Task: estimate the HISS+SOC result for Ge1 Ir1 Nb1 (space group No. 187).
Answer: mean atomic volume 15.1 Å³ per atom
Measurements on Ge1 Ir1 Nb1 (Pnma) find a volume of 15.52 Å³/atom (diffraction).

Task: estimate the optB88-vdW result for Ge1 I6 Sr2 (space group No. 166).
Answer: mean atomic volume 40.7 Å³ per atom

Q: What does WC give for Ge1 Li2 Mg1 S2 Se2 (space group No. 5)?
A: The mean atomic volume is 22.5 Å³ per atom.

Task: estimate the PBEsol+D3 result for cubic perovskite RbMgCl₃ ((110) plane strained biaxially by +0.5%).
Answer: mean atomic volume 24.4 Å³ per atom
Experiment gives unstrained RbMgCl3 (P63/mmc) a volume of 25.54 Å³/atom (diffraction).

Task: estimate the PET-MAD-S 1.6 (machine-learned potential) result for N1 Ti1 ((001) plane strained biaxially by +0.5%).
Answer: mean atomic volume 9.6 Å³ per atom
As measured, unstrained N1 Ti1 (Fm-3m) has a volume of 9.49 Å³/atom (diffraction).

Q: What does r2SCAN give for Bi1 Li2 O6 Ta1 (space group No. 146) ((0001) plane strained biaxially by +1.5%)?
A: The mean atomic volume is 11.2 Å³ per atom.

Task: estimate the SevenNet-0+D3(BJ) (machine-learned potential) result for Ge1 Sc1 Te3 (space group No. 162).
Answer: mean atomic volume 29.0 Å³ per atom

Task: estimate the AM05 result for Ir1 Pt3 Si2 (space group No. 115).
Answer: mean atomic volume 14.9 Å³ per atom

Task: estimate the PBEsol result for In5Ga2As3P4 (space group R3m).
Answer: mean atomic volume 25.0 Å³ per atom

Q: What does HSE06 give for As1 Ba2 Cl2 Sb1 Sr2 (space group No. 10)?
A: The mean atomic volume is 36.6 Å³ per atom.

Task: estimate the HSE06 result for Ba2 Mn1 O6 Te1 (space group No. 225) ((001) plane strained biaxially by -0.75%) (remark: not the ground state).
Answer: mean atomic volume 13.8 Å³ per atom
Measurements on unstrained Ba2 Mn1 O6 Te1 (Fm-3m) find a volume of 13.84 Å³/atom (100 K, diffraction).

Task: estimate the LDA result for Sb1 Sc1 Se1 (space group No. 129) (+1.5% axial strain in the [001] direction).
Answer: mean atomic volume 23.0 Å³ per atom

Q: What does r2SCAN give for Ag1 Ca1 Ga1 La1 (space group No. 216)?
A: The mean atomic volume is 26.1 Å³ per atom.

Q: What does PBEsol give for C4 Cd1 Hg1 N4 S4 (space group No. 82)?
A: The mean atomic volume is 21.4 Å³ per atom.

Q: What does PBEsol+D3 give for Al1 Ga2 N1 P2 (space group No. 156) ((0001) plane strained biaxially by +1%)?
A: The mean atomic volume is 17.3 Å³ per atom.

Task: estimate the HSE06 result for wurtzite CdSe (space group P63mc).
Answer: mean atomic volume 29.0 Å³ per atom
As measured, CdSe (P63mc) has a volume of 28.05 Å³/atom (diffraction).

Task: estimate the HISS+SOC result for Hg4 Mg1 Se4 Te1 (space group No. 119) ((001) plane strained biaxially by +1.2%).
Answer: mean atomic volume 29.3 Å³ per atom

Task: estimate the LDA result for In2 P1 Sb1 (space group No. 160).
Answer: mean atomic volume 29.1 Å³ per atom

Task: estimate the PET-OMat-S (machine-learned potential) result for Au1 Ga1 Li1 Sc1 (space group No. 216).
Answer: mean atomic volume 16.6 Å³ per atom

Q: What does PBEsol give for Ge1 Ti3 (space group No. 63)?
A: The mean atomic volume is 15.5 Å³ per atom.

Task: estimate the PET-OMat-S (machine-learned potential) result for Ag2 Ga1 Y3 (space group No. 123).
Answer: mean atomic volume 23.8 Å³ per atom

Q: What does r2SCAN give for Br3 Pb1 Tl1 (space group No. 161)?
A: The mean atomic volume is 38.8 Å³ per atom.

Task: estimate the PBEsol result for As1 B3 P1 Sb1 (space group No. 8).
Answer: mean atomic volume 14.2 Å³ per atom

Task: estimate the PBEsol result for F6 K1 Rh1 Sr1 (space group No. 149).
Answer: mean atomic volume 16.4 Å³ per atom